Computed values

Crystal  Symmetry  Case  Functional  Cell volume per atom [Å3/atom]  experiment
rhodium arsenide (Rh3As2)  P-3m1  -  DFT-PBEsol  15.3  -
intermetallic CaIrSn  P4/nmm  at 4.5 GPa  DFT-PBEsol  21.3  -
Pd4InGa3Sn4  P-43m  -  DFT-r2SCAN  20.5  -
intermetallic TiPt2Ni  P4/mmm  -  optPBE-vdW  14.4  -
BaRh2P2  I4/mmm  -  DFT (LDA)  18.8  -
yttrium nickel germanide (YNi4Ge)  Cmmm  -  DFT-r2SCAN  13.7  -
Cu2MgSiS4  I-42m  -  DFT-PBEsol  18.3  Cu2MgSiS4 (Pmn21): volume 18.83 Å³/atom (293 K, diffraction)
hafnium niobium germanide (HfNbGe2)  R-3m  -  DFT-PBEsol  18.4  -
InIBr2  Cm  -  r²SCAN+D3(BJ)  34.8  -
lutetium rhodium hydride (LuRhH6)  R-3m  -  DFT-PBEsol  7.6  -
Pb2GeSn  Pmm2  -  SOGGA11  35.0  -
C54 TiSi2  Fddd  +2% biaxial strain in the (010) plane  DFT (LDA)  14.1  unstrained TiSi2 (Fddd): volume 14.14 Å³/atom (diffraction)
TeSe2  C2  -  rev-vdW-DF2  27.6  -
Ag2La2Mg2SiGe3  C2  -  DFT-PBEsol  20.6  -
PH2F3  Cmcm  at 0.5 GPa  HSE06+D3  11.2  -
tantalum silver chloride (Ta2AgCl12)  P-1  -  rVV10  25.3  -
intermetallic Nb2Mo3  R-3m  at 2 GPa  DFT-HSE06  16.1  -
indium gallium aluminum phosphide (InGaAl2P4)  P-42m  +1.6% uniaxial strain along [001]  PET-OMAD-S (machine-learned potential)  21.6  -
strontium lanthanum silver germanide (SrLaAg2Ge2)  P-3m1  -  optB86b-vdW  24.3  -
WNbSe2Te2  P3m1  -  r²SCAN+rVV10  24.0  -
TaHf2Se4Te2  P3m1  -  r²SCAN+D3(BJ)-ATM  26.1  -
In4AsSb3  P3m1  -  vdW-DF  37.2  -
In4GaAsSb4  Imm2  at 4.5 GPa  PET-OMat-S (machine-learned potential)  30.8  -
intermetallic LaAg3AuIn  R3m  -  DFT-PBEsol  20.4  -